With HSE06 hybrid DFT, we obtain for Rb2PtC2 (P-3m1, #164) (in the unit cell of Cs2PtC2) a calculated band gap Eg of 1.65 eV.

Calculations on wurtz-stannite Ag2CdSiS4 (+1.6% biaxial (010) strain at constant perpendicular cell length) with B1WC yield a calculated band gap Eg of 2.05 eV. Experimentally, unstrained Ag2CdSiS4 (Pmn21) has a band gap of 2.56 eV (powder, diffuse reflectance).

Calculations on BaSrCu2S2F2 (P4mm, #99) (+3.6% shear, axes [110] and [001]) with optB86b-vdW yield a calculated band gap Eg of 1.65 eV.

With MS2, we obtain for elemental silicon-III (-3% biaxial (001) strain at constant perpendicular cell length) a calculated band gap Eg of 0.00 eV. Experimentally, unstrained Si (BC8, Ia-3) has a band gap of 0.03 eV (direct).

With HSE12, we obtain for Cs3BrI2 (P-3m1, #164) a calculated band gap Eg of 5.17 eV.

With HISS, we obtain for Ge2P2Te5 (P-3m1, #164) a calculated band gap Eg of 0.42 eV.

Calculations on MoPd (Pmma) with vdW-DF3-opt1 yield a calculated band gap Eg of 0.00 eV.

Calculations on Cu7Al (Fm-3m) with vdW-DF3-opt1 yield a calculated band gap Eg of 0.00 eV.

With optB88-vdW, we obtain for LuScAs2O8 (I-4m2, #119) a calculated band gap Eg of 3.46 eV.

Calculations on Ti2RuMoN2 (Imm2, #44) with r2SCAN meta-GGA yield a calculated band gap Eg of 0.00 eV.

Calculations on indium(II) telluride (P-6m2, #187) with MGGAC yield a calculated band gap Eg of 1.37 eV. In the lab, InTe (tetragonal TlSe-type, I4/mcm) shows a band gap of 0.4 eV (77 K, scanning tunnelling spectroscopy).

Calculations on β-lutetium disilicate with AM05 yield a calculated band gap Eg of 4.79 eV. As measured, Lu2Si2O7 (C2/m) has an optical gap of 7.15 eV (10 K, exciton peak in synchrotron VUV luminescence excitation).

With r²SCAN0+SOC, we obtain for BaSrHgP2 (Cmc21, #36) a calculated band gap Eg of 1.81 eV.

With mBJ, we obtain for AgTlS (P-6m2, #187) a calculated band gap Eg of 0.54 eV.

Calculations on MgZn4O5 (I4/mmm, #139) (ε_biax = +1.5% in the (100) plane) with GW (G0W0@r²SCAN) yield a calculated band gap Eg of 2.99 eV. Measurements on Zn0.8Mg0.2O (alloy, wurtzite, P63mc) find an optical gap of 3.75 eV (film, 300 K, nominal composition, Mg fraction 0.1725 by EDX, Tauc plot of absorption).

Calculations on CsRbI2 (P4/mmm, #123) with DD-r²SCANH yield a calculated band gap Eg of 5.94 eV.

With DFT (PBEsol), we obtain for Ga5Al3As8 (R3m) a calculated band gap Eg of 0.74 eV.

With HSE06 hybrid DFT, we obtain for LaZrSbO6 (P312, #149) a calculated band gap Eg of 5.06 eV.

With HSE06 hybrid DFT, we obtain for Mg3CdS4 (P-4m2) a calculated band gap Eg of 3.65 eV.

With HSE06 hybrid DFT, we obtain for Fe2CoGe (P4/mmm) (on the lattice of Fe2SiGe) a calculated band gap Eg of 0.00 eV.

Calculations on B1 magnesium telluride with GLLB-SC yield a calculated band gap Eg of 1.80 eV. Measurements on MgTe (phase not stated) find a band gap of 3.5 eV (approximate).

With r²SCAN+rVV10, we obtain for HfSeS (P3m1) (1 + 1 superlattice) a calculated band gap Eg of 1.02 eV.

With DFT (PBEsol), we obtain for Zr3C2 (P-3m1) (+1.5% biaxial strain in the (11-20) plane) a calculated band gap Eg of 0.00 eV.

Calculations on Sr2FeO3 (Immm, #71) with HISS (remark: doubtful) yield a calculated band gap Eg of 2.32 eV.

Calculations on Al3PAs2 (P3m1, #156) (under uniaxial strain of +2% in the [1-100] direction) with rev-vdW-DF2 yield a calculated band gap Eg of 1.28 eV.

With evGW@r²SCAN, we obtain for Rb2PdF2Br2 (Pmm2, #25) (in the unit cell of Rb2PdF2Cl2) a calculated band gap Eg of 4.86 eV.

Calculations on MoSi (P213, #198) (in the unit cell of VSi) with HSE06 hybrid DFT yield a calculated band gap Eg of 0.00 eV.

With RS-DDH, we obtain for Mg2Cd2Zn2Te5Se (C2, #5) a calculated band gap Eg of 2.12 eV.

With rev-vdW-DF2, we obtain for Ti4WIn3 (P4/mmm, #123) a calculated band gap Eg of 0.00 eV.

With DFT-LDA, we obtain for AgMg2GaO4 (I-42m) a calculated band gap Eg of 0.84 eV.

With BEEF-vdW, we obtain for CuNiGe3O8 (Cm, #8) (ε_biax = -1.5% in the (100) plane) a calculated band gap Eg of 0.44 eV.

Calculations on Te2Se (R3m) (-1% biaxial strain in the (0001) plane) with rev-vdW-DF2 yield a calculated band gap Eg of 0.40 eV.